Formula & Space group & Case & Theory & Formation enthalpy [eV/atom] & measured \\
\hline
Fe$_5$Co$_4$Al & P4/mmm, No. 123 & - & r²SCAN & -0.2 & - \\
LuScO$_3$ (lutetium scandate) & R3c, No. 161 & - & r²SCAN & -3.8 & - \\
ZrWSi & P4/nmm, No. 129 & - & r²SCAN & -0.6 & - \\
NaMg$_2$AlS$_4$ & I$\bar{4}$2m, No. 121 & - & r²SCAN & -1.5 & - \\
Ti3In & Pm-3m & - & r²SCAN & -0.2 & - \\
PtAlSbO$_6$ & P4$_2$nm, No. 102 & - & r²SCAN & -1.8 & - \\
Ni$_2$BeZn & P4/mmm, No. 123 & - & r²SCAN & -0.3 & - \\
Y$_3$NiRh$_2$Al$_3$ & P$\bar{6}$2m, No. 189 & - & GGA-PBEsol & -0.8 & - \\
Y$_3$CoNi$_2$Al$_3$ & P$\bar{6}$2m, No. 189 & - & r²SCAN & -0.5 & - \\
γ′-trinickel aluminide & Pm$\bar{3}$m, No. 221 & - & r²SCAN & -0.4 & formation enthalpy = -153.1 kJ/mol (cubic, 298 K) \\
AlV$_3$O$_9$ & C2/c, No. 15 & - & r²SCAN & -2.6 & - \\
Sr2BeSi2O7 & P-421m & - & r²SCAN & -3.2 & - \\
HfZr$_2$O$_3$ & P$\bar{6}$2m, No. 189 & - & r²SCAN & -2.9 & - \\
Ti$_2$SiC & R$\bar{3}$m, No. 166 & - & r²SCAN & -0.8 & - \\
TeO3 & P42/mnm & - & r2SCAN+rVV10 & -1.0 & TeO3 (R-3c): formation enthalpy = -352 kJ/mol, or -0.911 eV/atom \\
FeAl (iron monoaluminide) & Pm$\bar{3}$m, No. 221 & no spin & r²SCAN & -0.1 & FeAl (Pm-3m): formation enthalpy = -50 kJ/mol (thermochemical measurement) \\